Simulation summary

Task: estimate the DFT-HSE06 result for the neutral sulfur vacancy (VS) (site 5 of 8) in Zn3Cd4MgS8 (Pm, #6) (32 atoms per supercell, pure elements as reference) (remark: doubtful: it includes the strain energy of another functional's geometry).
Answer: energy of formation 2.70 eV

Task: estimate the HSE06@PBE result for the (11-20) surface of GeS (R3m, #160) (11.3 Å thick).
Answer: ionization potential 5.07 eV
In the lab, GeS (orthorhombic layered, Pnma) shows an ionisation energy of 5.74 eV (XPS).

Task: estimate the DFT-r2SCAN result for CuFe4Ni3 (Cmmm, #65).
Answer: magnetic moment 1.70 Bohr magnetons per atom

Q: What does DFT-HSE06 give for the (100) surface of Zn4CdSSe4 (I-4m2, #119) (6.0 Å thick)?
A: The CBM depth below vacuum is 3.50 eV.

Q: What does DFT-HSE06 give for a neutral O vacancy (next to 3 Bi) in AgBi2O3F (P21/m) (28-atom cell)?
A: The theoretical largest energy gap near the Fermi level is 1.564 eV and the theoretical HOMO-LUMO energy gap ΔEHL is 1.564 eV.

Task: estimate the TM result for an yttrium dopant on a niobium site (YNb) (7-fold site) in Nb5Se4 (I4/m, #87) (on 1 of 15 sublattice sites).
Answer: electronic density of states near the Fermi level (within about 0.4 eV) 0.523 states/eV per atom

Task: estimate the DFT-PBEsol result for Pb3CaO2Po2 (Imma, #74).
Answer: ΔH_mix relative to Pb2OPo (P4/nmm) and Ca2OPo (P4/nmm) 71.26 meV/atom

Q: What does DFT-r2SCAN give for Ga3Al2N3As2 (C2, #5)?
A: The volume per atom is 14.7 Å³/atom.

Task: estimate the DFT-HSE06 result for the (110) surface of Ni3RhSi2 (Pmc21, #26) (9.6 Å thick).
Answer: theoretical energy band gap 0.00 eV

Q: What does SCAN give for the (10-10) surface of KCrS2 (P-3m1) (12.4 Å film) (remark: doubtful: it includes the strain energy of another functional's geometry)?
A: The surface formation energy is 0.52 J/m^2.

Q: What does DFT (LDA) give for Ni4Pt2Co (R3m, #160)?
A: The magnetic moment is 0.68 Bohr magnetons per atom.

Q: What does DFT-r2SCAN give for the (11-20) surface of AlB3N4 (R3m, #160) (5.4 Å thick)?
A: The CBM depth below vacuum is 2.01 eV.